Computed values

* Na3BO3 (Cmcm, #63): r2SCAN meta-GGA volume per atom 12 Å3/atom [expt.: Na3BO3 (P21/c): volume 12.18 Å³/atom (diffraction)]